- orthorhombic Hf₃CoO (No. 63): PET-OMat-S (machine-learned potential) bulk modulus B 141 GPa
- orthorhombic GaAl₂N₃ (No. 44): LDA+SOC theoretical bandgap 3.27 eV [lab value: GaAl2N3 (alloy, P63mc): band gap = 4.87 eV (film, optical transmittance and reflectance)]
- trigonal Al₂TeO₆ (No. 162): SCAN atomic volume 9.2 A^3/atom
- triclinic C₁₄H₁₂Br₄ (No. 2), at 0.5 GPa: r2SCAN+D3(BJ)-ATM atomic volume 11.8 A^3/atom [lab value: C14H12Br4 (P-1) at ambient pressure: volume = 12.28 Å³/atom (100 K, diffraction)]
- tetragonal TaRh (No. 123): r2SCAN bulk modulus B 257 GPa
- cubic Ca₂CoPO₆ (No. 225): r2SCAN (remark: without LO-TO splitting) highest-frequency Γ mode without LO–TO splitting 802 1/cm
- Nb2AlC MAX phase (P63/mmc): PBEsol ΔE_f -0.59 eV/atom
- zinc-blende HgSe: PBEsol atomic volume 29.0 A^3/atom [lab value: volume = 28.07 Å³/atom (diffraction)]
- tetragonal Pd₁₂AuGe₃ (No. 123): PET-OMat-S (machine-learned potential) atomic volume 15.4 A^3/atom
- tetragonal BeCN₂ (No. 122), +0.75% biaxial strain in the (001) plane: GLLB-SC theoretical bandgap 6.97 eV
- Co4Ni3Ga (I4/mmm), +0.5% biaxial strain in the (001) plane: PBEsol ε_⊥ (normal to the (001) plane) -0.604 %
- orthorhombic SO₂Cl₂ (No. 43): HSE06+D3 (remark: doubtful) m_h* (harmonic average over directions) 7.949 m_e
- cubic MoC (No. 225): r2SCAN ΔE_f 0.10 eV/atom [lab value: MoC (simple hexagonal, P-6m2): formation enthalpy = -8.4 kJ/mol (298 K)]
- tetragonal Mn₃CoNi₁₂ (No. 123): SevenNet-0 (machine-learned potential) (remark: without LO-TO splitting) highest-frequency Γ mode without LO–TO splitting 286 1/cm
- rhombohedral Au₆Al (No. 148): r2SCAN (remark: doubtful: two programs disagree under PBEsol) index of refraction n for 193 nm light 1.653
- orthorhombic Cu₂BiBSe₄ (No. 40): PET-OMat-S (machine-learned potential) lowest optical-branch frequency at the BZ center (negative for an imaginary mode) 29.63 1/cm